First-principles data

At the DD-r2SCANH level, Al3B3N3SbP2 in P31m, trigonal (-0.75% equibiaxial strain in (0001)) shows a calculated min. direct gap of 1.485 eV and a median energy of optical transitions of 6.571 eV. According to DFT-LDA, cinnabar-type mercury selenide in P3_221, trigonal (pressure: 0.5 GPa) (remark: without LO-TO splitting) has a highest-frequency Γ mode without LO–TO splitting of 210 cm⁻¹. Experimentally, HgSe (F-43m) at ambient pressure has a highest zone-centre phonon of 133 cm⁻¹ (90 K, Raman scattering). According to DFT (PBEsol), silver thioarsenate (Ag3AsS4) in Pmn2_1, orthorhombic (-1% equibiaxial strain in (100)) (remark: doubtful: the gap is so narrow that the bands may be inverted) has an electron band mass of 0.08 m_0. At the HSE12s level, ScPt2Ag in P4/mmm, tetragonal shows a near-Fermi-level density of states (DOS, window half-width ≈ 0.2 eV) of 0.139 states/eV per atom. At the HSE06 hybrid DFT level, NiPd2Sn4 in Cm, monoclinic (-3% equibiaxial strain in (010)) shows a near-Fermi-level density of states (DOS, window half-width ≈ 0.2 eV) of 0.323 states/eV per atom. According to MACE-MPA-0 (machine-learned potential), WTa5Ag2 in P-4m2, tetragonal has a lowest zone-center optical phonon frequency (negative if imaginary) of 49.60 cm⁻¹. At the MS1 level, MgLa3Ru in Pm-3m (+0.5% biaxial strain in the (001) plane) shows a near-Fermi-level density of states (DOS, window half-width ≈ 0.2 eV) of 0.915 states/eV per atom, a strain energy per atom of 0.354 meV/atom and a mean in-plane normal stress in the tension-positive convention of 0.412 GPa. At the HISS level, Zr2Fe8SiGe3 in Amm2 (no spin) shows a V/N of 12.5 Å3/atom. According to DFT (PBEsol), Mg4WTe3O16 in C2, monoclinic has an electron band mass of 0.48 m_0. At the r2SCAN+rVV10 level, Mn2CoS2O4 in Cm, monoclinic (ε_[010] = +0.8%, uniaxial) shows a near-Fermi-level density of states (DOS, window half-width ≈ 0.2 eV) of 0.267 states/eV per atom, a largest local magnetic moment (spin contribution) of 2.752 μB, a strain energy per atom of 0.586 meV/atom and a uniaxial normal stress (compression negative) of 1.316 GPa. According to r2SCAN meta-GGA, A15 Cr3Pt in Pm-3n (at 2.5 GPa) has a near-Fermi-level density of states (DOS, window half-width ≈ 0.2 eV) of 1.388 states/eV per atom. At the DFT (PBEsol) level, Ca2LaInCu2Se6 in Pm, monoclinic (remark: doubtful) shows a hole effective mass mh* harmonically averaged over directions of 0.995 m_0.